Simulation summary

## wurtzite CdSe (space group P6_3mc)
LDA results
length of lattice vector a: 4.253 Å
c lattice constant: 6.951 Å
density: 5.836 g/cc
mean nearest-neighbour distance: 2.604 Å
minimum first-shell coordination distance d_min of Se: 2.604 Å
largest Se–ligand distance in the first coordination shell: 2.609 Å
measured: a = 4.301, c = 7.015 Å (wurtzite, powder, 300 K, x-ray pair distribution function refinement), density 5.74 g/cm³ (300 K)

## Zr4AgCu (space group C2/m), +1.5% uniaxial strain parallel to [010]
r²SCAN results
length of lattice vector a: 11.85 Å
lattice constant b: 3.298 Å
c lattice constant: 6.524 Å
density: 7.262 g/cc
mean nearest-neighbour distance: 2.913 Å
minimum first-shell coordination distance d_min of Zr: 2.891 Å

## MnFe4Co3 (space group Cmm2)
PBE results
length of lattice vector a: 2.810 Å
lattice constant b: 4.035 Å
c lattice constant: 16.09 Å
density: 8.286 g/cc
mean nearest-neighbour distance: 2.448 Å
minimum first-shell coordination distance d_min of Fe: 2.447 Å

## Sc3AlN4 (space group C2/m), -2.4% biaxial strain in the (001) plane
PBEsol results
length of lattice vector a: 9.990 Å
lattice constant b: 3.018 Å
c lattice constant: 5.446 Å
density: 4.460 g/cc
mean nearest-neighbour distance: 2.113 Å
minimum first-shell coordination distance d_min of Sc: 2.142 Å

## L10 NiFe (space group P4/mmm), (001) plane strained biaxially by -1.5%
PBEsol results
length of lattice vector a: 2.446 Å
c lattice constant: 3.583 Å
density: 8.874 g/cc
mean nearest-neighbour distance: 2.446 Å
minimum first-shell coordination distance d_min of Ni: 2.446 Å
largest Ni–ligand distance in the first coordination shell: 2.490 Å
measured: unstrained NiFe (tetrataenite, P4/mmm): density 8.275 g/cm³ (calculated from cell); unstrained NiFe (tetrataenite, tetraauricupride type, P4/mmm): a = 2.533, c = 3.582 Å (primitive tetragonal cell, Z=1)

## rhombohedral Sb (space group R-3m)
PBEsol results
length of lattice vector a: 4.311 Å
c lattice constant: 11.02 Å
density: 6.840 g/cc
mean nearest-neighbour distance: 2.922 Å
minimum first-shell coordination distance d_min of Sb: 2.922 Å
largest Sb–ligand distance in the first coordination shell: 3.284 Å
measured: a = 4.307, c = 11.273 Å (trigonal), density 6697 kg/m³, or 6.697 g/cm³ (α, 298 K)

## MnFePtCo9 (space group P3m1)
PBE results
length of lattice vector a: 5.081 Å
c lattice constant: 6.230 Å
density: 9.968 g/cc
mean nearest-neighbour distance: 2.512 Å
minimum first-shell coordination distance d_min of Pt: 2.541 Å
largest Pt–ligand distance in the first coordination shell: 2.567 Å

## NbW3S8 (space group Pmm2), +2.4% uniaxial strain parallel to [001]
PBE+D3(BJ) results
length of lattice vector a: 3.176 Å
lattice constant b: 11.95 Å
c lattice constant: 5.666 Å
density: 6.957 g/cc
mean nearest-neighbour distance: 2.416 Å
minimum first-shell coordination distance d_min of S: 2.411 Å

## Ti3Fe5 (space group Im-3m)
PBEsol results
length of lattice vector a: 5.776 Å
density: 7.288 g/cc
mean nearest-neighbour distance: 2.501 Å
minimum first-shell coordination distance d_min of Fe: 2.501 Å
largest Fe–ligand distance in the first coordination shell: 2.501 Å

## InGa3Se4 (space group P3m1)
PBE+D3(BJ) results
length of lattice vector a: 3.832 Å
c lattice constant: 16.19 Å
density: 5.159 g/cc
mean nearest-neighbour distance: 2.517 Å

## CuFeC2O6 (space group R-3), (0001) plane strained biaxially by -1.5%
PBE results
length of lattice vector a: 4.644 Å
c lattice constant: 15.58 Å
density: 4.099 g/cc
mean nearest-neighbour distance: 1.461 Å
minimum first-shell coordination distance d_min of Fe: 2.076 Å
largest Fe–ligand distance in the first coordination shell: 2.076 Å

## La3Ni2CuZn12 (space group P-62m)
PBE results
length of lattice vector a: 9.451 Å
c lattice constant: 4.185 Å

## AgLaNCl (space group R3m), (0001) plane strained biaxially by +3%
PBEsol results
length of lattice vector a: 3.944 Å
c lattice constant: 18.05 Å
density: 6.069 g/cc
mean nearest-neighbour distance: 2.616 Å
minimum first-shell coordination distance d_min of Cl: 3.015 Å
largest Cl–ligand distance in the first coordination shell: 3.027 Å

## wurtzite ZnO (space group P6_3mc)
PBE+D3(BJ) results
length of lattice vector a: 3.255 Å
c lattice constant: 5.256 Å
density: 5.603 g/cc
mean nearest-neighbour distance: 1.984 Å
min. NN distance for Zn: 1.984 Å
measured: a = 3.249, c = 5.207 Å (wurtzite, 298 K, natural zincite), density 5.7 g/cm³ (hexagonal, 293 K)

## NbMoRuCo (space group Pmmm)
PBEsol results
length of lattice vector a: 3.696 Å
lattice constant b: 3.857 Å
c lattice constant: 3.918 Å
density: 10.37 g/cc
mean nearest-neighbour distance: 2.671 Å
minimum first-shell coordination distance d_min of Co: 2.671 Å

## ErTbTi2Fe22 (space group Cm)
PBE results
length of lattice vector a: 11.96 Å
lattice constant b: 4.710 Å
c lattice constant: 11.96 Å
angle between the a and c axes of the conventional cell: 90.60 deg

## SrSnO3 (space group P4/mbm), (001) plane strained biaxially by -0.75%
PBE results
length of lattice vector a: 5.702 Å
c lattice constant: 4.203 Å
density: 6.182 g/cc
mean nearest-neighbour distance: 2.184 Å
minimum first-shell coordination distance d_min of Sr: 2.617 Å
largest Sr–ligand distance in the first coordination shell: 2.851 Å
measured: unstrained SrSnO3 (perovskite, Pnma): density 6.434 g/cm³ (from unit-cell volume)

## w-InN, (0001) plane strained biaxially by +1.2%
PBE results
length of lattice vector a: 3.626 Å
c lattice constant: 5.739 Å
density: 6.548 g/cc
mean nearest-neighbour distance: 2.198 Å
minimum first-shell coordination distance d_min of In: 2.198 Å
largest In–ligand distance in the first coordination shell: 2.199 Å
measured: unstrained InN (wurtzite, P63mc): a = 3.538, c = 5.704 Å (295 K, synchrotron powder XRD), density 6.99 g/cm³

## CoNi2WO6 (space group R3)
PBE results
length of lattice vector a: 5.057 Å
c lattice constant: 14.17 Å
density: 7.240 g/cc
mean nearest-neighbour distance: 1.956 Å
minimum first-shell coordination distance d_min of W: 1.893 Å
largest W–ligand distance in the first coordination shell: 2.022 Å

## Co3As4O14 (space group P-1)
PBE+U results
length of lattice vector a: 5.024 Å
lattice constant b: 7.558 Å
c lattice constant: 8.256 Å

## YNi4B4 (space group P4_2/nmc)
PBE results
length of lattice vector a: 5.045 Å
c lattice constant: 7.029 Å

## SrZrO3 (space group P4mm), P = 3 GPa
PBE results
length of lattice vector a: 4.138 Å
c lattice constant: 4.187 Å
density: 5.256 g/cc
mean nearest-neighbour distance: 2.182 Å
minimum first-shell coordination distance d_min of O: 2.021 Å
largest O–ligand distance in the first coordination shell: 2.165 Å
measured: SrZrO3 (Pnma) at ambient pressure: density 5.48 g/cm³

## RuNiSn8 (space group I-4c2)
PBEsol results
length of lattice vector a: 6.247 Å
c lattice constant: 22.84 Å
density: 8.269 g/cc
mean nearest-neighbour distance: 2.704 Å

## In2PAs (space group Pm), Pm site ordering, fraction of unlike pairs = 44%
PBEsol results
length of lattice vector a: 7.309 Å
lattice constant b: 4.225 Å
c lattice constant: 10.34 Å
density: 5.232 g/cc
mean nearest-neighbour distance: 2.569 Å
angle between the a and c axes of the conventional cell: 90.06 deg